First-principles data

Ge5 Hf1 N8 (R-3m) by DFT (PBE) → hole mass (harmonic mean over directions) 0.394 m_e
N2 Nb1 Ta1 (P-6m2), ε_biax = +2% in the (0001) plane, all other strains zero by DFT (PBE) → mean distance to the nearest neighbour 2.239 Å, shortest distance from Ta to its first shell of neighbours 2.237 Å, longest distance from Ta to its first shell of neighbours 2.237 Å
B20 MnSi by PET-OMat-S (machine-learned potential) → volume 12 Å³ per atom [expt.: volume 11.82 Å³/atom (diffraction)]
Al4 P1 Sb3 (Pmm2) by PBE0 → calculated smallest direct gap 2.067 eV
Ga7AlN2As6 (R3m) by MACE-MPA-0 (machine-learned potential) → energy of formation -0.2 eV per atom
Mn3PtN (P-4m2) by PET-OMat-S (machine-learned potential) (remark: doubtful) → volume 13 Å³ per atom [expt.: Mn3PtN (Pm-3m): volume 12.53 Å³/atom (diffraction)]
Mg2 S1 Te1 (P-4m2) by DFT-LDA → hole mass (harmonic mean over directions) 0.584 m_e
Ba4 In1 Nb1 O8 (C2/m), (100) in-plane biaxial strain of +2% by r2SCAN meta-GGA → longest distance from In to its first shell of neighbours 2.288 Å, strain normal to the (100) plane -1.539 %
Cl1 Lu1 P1 Sc1 (R3m) by SevenNet-0 (machine-learned potential) → volume 20 Å³ per atom
Zr4Ti2NbN7 (R-3m) by DFT (PBE) → density of states within about 0.4 eV of the Fermi level 0.398 states/eV per atom
O2 Pb1 Se1 Ti1 (P4/mmm) by r2SCAN meta-GGA → volume 16 Å³ per atom
Hf1 N1 W1 (Cm), strained +2.25% in shear between [100] and [001] by DFT (PBE) → density of states within about 0.2 eV of the Fermi level 0.335 states/eV per atom, energy relative to the unstrained cell 3.374 meV/atom, shear stress 3.508 GPa
S1 Se1 W1 (Cm) by PBE+D3(BJ) → hole mass (harmonic mean over directions) 0.751 m_e
α-quartz BeF2 by DFT (PBE) → mean electronic relative permittivity 1.804, long-wavelength refractive index (mean over directions) 1.343, birefringence (extraordinary less ordinary index) 0.003 [expt.: BeF2 (amorphous): refractive index 1.275 (visible light, printed wavelength doubtful)]
O6 Si2 Sn1 (C222) by DFT (PBEsol) → volume 16 Å³ per atom
Ge1 Si1 Ti1 (Fdd2), (001) in-plane biaxial strain of +1.6% by DFT (PBEsol) → longest distance from Ge to its first shell of neighbours 2.846 Å, strain normal to the (001) plane -0.322 %
Mg1 P2 S6 Zr1, two-dimensional crystal by DFT (PBE) → mean distance to the nearest neighbour 2.205 Å, height between the outermost atoms 3.174 Å, lattice constant a 6.202 Å, mean distance from the Zr site to its 6 nearest neighbours 2.626 Å
Cd3 S3 Se2 Zn2 (Cm), uniaxially strained by +0.75% along [001] by r2SCAN meta-GGA → hole mass (harmonic mean over directions) 0.332 m_e, energy relative to the unstrained cell 0.280 meV/atom, uniaxial stress, positive in tension 0.616 GPa
Tl3TaSe4 (I-43m) by DFT (PBE) → volume 33 Å³ per atom
Al3 Ga1 O6 (R3), at 4 GPa by DFT (PBEsol) → change in volume -1.621 %
rhombohedral perovskite LaAlO3, (0001) in-plane biaxial strain of -0.8% by optB88-vdW → mean electron mass 0.76 electron masses
Mo1 Nb1 (Cmmm), strained +2.25% in shear between [010] and [100] by DFT (PBEsol) → density of states within about 0.2 eV of the Fermi level 0.611 states/eV per atom, mean Fermi velocity 7.801 10⁵ m/s, energy relative to the unstrained cell 1.426 meV/atom, shear stress 1.241 GPa
Co2 Fe1 Pt2 (I4/mmm) by DFT (PBEsol) → density of states within about 0.2 eV of the Fermi level 0.923 states/eV per atom, spin polarisation near the Fermi level -54.06 %, largest spin moment on one atom 2.754 μB
Br2 Ti1, two-dimensional crystal by r2SCAN+rVV10 → hole mass (harmonic mean over directions) 2.071 m_e